Computed values

Within PBEsol, NbSi4C5 (Imm2) (at 4 GPa) is found to have a volume of 10.8 Å³/atom.
cubic BaTiO3 (Pm-3m) (-1% uniaxial strain along [001]) was studied in MACE-MPA-0 (machine-learned potential), where its volume equals 13.0 Å³/atom. Experimentally, unstrained BaTiO3 (Pm-3m) has a volume of 13.61 Å³/atom (diffraction).
CaCu5-type Co5La was studied in PET-OMat-S (machine-learned potential), where its volume equals 14.5 Å³/atom. In experiments on it, the volume is 14.96 Å³/atom (diffraction).
Within PBEsol, Nb2KNaO6 (R3) is found to have a volume of 12.6 Å³/atom.
GeSbSe (Pnna) (-1.5% biaxial strain in the (001) plane) was studied in PET-OMAD-S+D3(BJ) (machine-learned potential), where its volume equals 26.3 Å³/atom.
ordered Sn0.25Si0.25Ge0.5 (P31m) was studied in PBEsol, where its volume equals 24.9 Å³/atom.
Within LDA, PdS2 (Pbca) is found to have a volume of 17.6 Å³/atom. When it is measured, the volume is 18.99 Å³/atom (diffraction).
Sc2ZnO4 spinel (-2% biaxial strain in the (001) plane) was studied in rigid-ion Morse (force field), where its volume equals 11.6 Å³/atom.
Within PBEsol, Ni is found to have a volume of 10.4 Å³/atom. When it is measured, the volume is 10.94 Å³/atom (diffraction).
Within r2SCAN, Cd2SnSeTe2 (P-3m1) is found to have a volume of 27.6 Å³/atom.
Within PBEsol, GeSc2SeTe3 (Imm2) (-1.6% uniaxial strain along [010]) is found to have a volume of 26.4 Å³/atom.
Within PBEsol, TiWMoNbO8 (Pm) is found to have a volume of 11.0 Å³/atom.
MnCoPt3Pd3 (P-4m2) (-2.4% uniaxial strain along [001]) was studied in PET-OMat-S (machine-learned potential), where its volume equals 14.7 Å³/atom.
Zr3GeO8 (I-42m) (-1.6% biaxial strain in the (001) plane) was studied in PBE, where its volume equals 11.0 Å³/atom. In the lab, unstrained Zr3GeO8 (I-42m) shows a volume of 10.91 Å³/atom (diffraction).
wurtzite GaN (P63mc) (+2.4% biaxial strain in the (0001) plane) was studied in GFN1-xTB (tight binding), where its volume equals 13.4 Å³/atom. In experiments on unstrained GaN (P63mc), the volume is 11.52 Å³/atom (diffraction).
AlY3P4 (Pm-3m) was studied in PET-MAD-S 1.6 (machine-learned potential), where its volume equals 21.9 Å³/atom.